Simulation summary

In the lab, Na2SO3 (P-3) shows a = 5.441, c = 6.133 Å. Within RPBE, Na2SO3 (space group P-3) is found to have a lattice constant a of 5.634 Å and a lattice constant c of 6.459 Å.
Experiment gives Cu (Fm-3m) a = 3.615 Å (ccp). Within r2SCAN, fcc Cu is found to have a lattice constant a of 3.573 Å.
In experiments on Pb5Ge3O11 (P3), a = 10.19, c = 10.624 Å (ferroelectric, trigonal P3). Within PBE, Pb5Ge3O11 (space group P3, trigonal) is found to have a lattice constant a of 10.463 Å and a lattice constant c of 10.944 Å.
Experimentally, K2Hg(CN)4 (Fd-3m) has a = 12.79 Å (H1_1 (spinel type), diffraction). cyanospinel K2Hg(CN)4 was studied in vdW-DF2, where its lattice constant a equals 12.999 Å.
In experiments on CsSmCdSe3 (Cmcm), a = 4.3, b = 15.779, c = 11.201 Å (153 K, diffraction, on the paper's own axes). CsSmCdSe3 (space group Cmcm) was studied in BEEF-vdW, where its lattice constant a equals 4.392 Å, its lattice constant b equals 16.425 Å and its lattice constant c equals 11.427 Å.
When PdCu3 (Pm-3m) is measured, a = 3.65 Å (L1_2). Within RPBE, Cu3Au-type PdCu3 is found to have a lattice constant a of 3.761 Å.
Measurements on Sc3CrO6 (R-3) find a = 8.82, c = 10.22 Å. Sc3CrO6 (space group R-3, rhombohedral) was studied in HSE06, where its lattice constant a equals 8.753 Å and its lattice constant c equals 10.217 Å.
In the lab, CaC2 (I4/mmm) shows a = 3.878, c = 6.383 Å (tetragonal). Within MS2, CaC2 (space group I4/mmm) is found to have a lattice constant a of 3.864 Å and a lattice constant c of 6.383 Å.